First-principles data

PBEsol predicts that an Al dopant on a Mg site (Al_{Mg}) (site 1 of 3) in CaMg7Si4 (P-43m) (1/14 substitution) (remark: doubtful: it includes the strain energy of another functional's geometry) has a ΔE_sub of 0.57 eV. PET-OMat-S (machine-learned potential) gives the (11-20) surface of Ti2AlN (P63/mmc) (7.5 Å film) a surface energy of 2.20 J/m2. r2SCAN predicts that a neutral W vacancy (next to 2 Se, 4 Te and 2 W) in W2Mo2SeTe7 (Pm) (24-atom cell, from the pure elements) (remark: doubtful: it includes the strain energy of another functional's geometry) has an E_f of 2.17 eV. LDA predicts that MnZnS2(11-20) (P3m1) (film thickness 3.8 Å) (remark: not the ground state) has a CBM depth below vacuum of 4.31 eV. PBE gives GeSi2(001) (C2/m) (4.5 Å layer with hydrogen surface passivation) a slab thickness between the outermost non-H nuclei of 3.558 angstrom and a shortest distance between non-H atoms of 2.355 angstrom. MACE-MPA-0 (machine-learned potential) predicts that an In dopant on a Hg site (In_{Hg}) in ordered Hg0.5Zn0.5S0.5Te0.5 (R3m) (1/7 substitution) has a ΔE_sub of -0.57 eV. PBE+D3(BJ) gives a 2D sheet of Sb2Te3 (R-3m) (2-layer-thick film) an ionization potential of 4.67 eV. PBEsol gives ThPd(001) (Pnma) (film thickness 5.8 Å) a surface energy of 1.54 J/m2. PBE gives B2Te5(100) (I4/m) (film thickness 8.0 Å) an ionization potential of 4.92 eV. PBEsol predicts that a 2D sheet of Si3H has an ionization potential of 4.58 eV. PBEsol predicts that MgZn2Al2Si3N8 (Pm) has an enthalpy of formation of -1.05 eV/atom. SevenNet-0 (machine-learned potential) predicts that ordered SrHf0.5Ti0.5O3 (I4/m) has an enthalpy of formation of -3.30 eV/atom. EAM (force field) predicts that FeNi6 (C2/m) has an atomic volume of 11.0 A^3/atom. PBEsol gives ordered Sn0.25Si0.75O2 (C2) an a-axis length of 7.218 angstrom, a lattice parameter b of 7.179 angstrom and a lattice parameter c of 7.235 angstrom. PBE+D3(BJ) gives ordered Mg0.2Zn0.4Cd0.4O (Cm) a hole conductivity effective mass (directional harmonic mean) of 0.376 m0. LDA predicts that WSeS (C2/m) has a computed bandgap of 0.94 eV. In experiments on WSeS (P3m1), the optical gap is 1.89 eV (film, 1 layer, 4 K, reflectance contrast and photoluminescence). revPBE predicts that a neutral Si vacancy (V_{Si}) in sillimanite (Al2SiO5) (Pnma) (32-atom cell, chemical potentials of the pure elements) (remark: doubtful: it includes the strain energy of another functional's geometry) has an E_f of 13.84 eV. LDA predicts that rock-salt YN(110) (Fm-3m) (film thickness 5.2 Å) has an electron work function of 3.19 eV. PBEsol predicts that L10 CoPt has a magnetic moment per atom of 1.12 μB/atom. When it is measured, the net moment is 1.2 μB/atom. SCAN predicts that MnP-type PdSn has a computed bandgap of 0.00 eV. Experiment gives it a band gap of 0 eV (B31, a metal, no gap). r2SCAN predicts that a Mg dopant on a Ti site (Mg_{Ti}) (site 3 of 3) in Ti4Nb3Al9 (P4/mmm) (1/8 substitution) has a ΔE_sub of 1.19 eV. PBEsol gives a thin (100)-oriented layer of ordered Zr0.5Ti0.5Si (slab thickness of about 10 Å, indexed in the ordered cell, Zr atoms nearest the surface replaced with Hf) a computed bandgap of 0.00 eV. PET-OMat-S (machine-learned potential) gives ordered Cd0.5Zn0.5S0.5Se0.5(11-20) (P3m1) (film thickness 6.1 Å) a surface energy of 0.30 J/m2. PBEsol predicts that ordered Zr0.5Ti0.5SiN2O (P1) has an εs of 10.4. EAM (force field) gives CoAg (P4/mmm) (remark: doubtful: the cell and its end members may not have kept one structure) a ΔE_mix vs. Fm-3m Ag and Fm-3m Co of 199.2 meV per atom. PBEsol gives Ga2AlN2P (P3m1) an a-axis length of 3.358 angstrom and a lattice parameter c of 16.79 angstrom. LDA gives Ti3CN2(100) (C2/m) (film thickness 9.0 Å) an electron work function of 3.94 eV. LDA predicts that ordered TiSi0.5Ge0.5(100) (C2/m) (film thickness 4.3 Å) has an electron work function of 3.89 eV. r2SCAN predicts that a neutral In vacancy (V_{In}) in Pt5InPb (P4/mmm) (28 atoms/cell) (remark: doubtful) has a density of states N(E) averaged over approximately EF ± 0.4 eV of 0.625 states/eV per atom. PBE gives ordered Na0.75Li0.25S(11-20) (P-6m2) (film thickness 10.8 Å) a CBM depth below vacuum of 3.03 eV. PBE+D3 predicts that a sheet of Bi2Sb2Se3STe2 (Pm) (2 layers) (remark: doubtful) has a CBM depth below vacuum of 4.65 eV. rev-vdW-DF2 predicts that a 2D sheet of HfTaTe4 (P2/m) (3-layer-thick film) has a ⟨dNN⟩ of 2.826 angstrom, a thickness between the outermost atoms of 17.12 angstrom and an average interlayer spacing of 6.739 angstrom.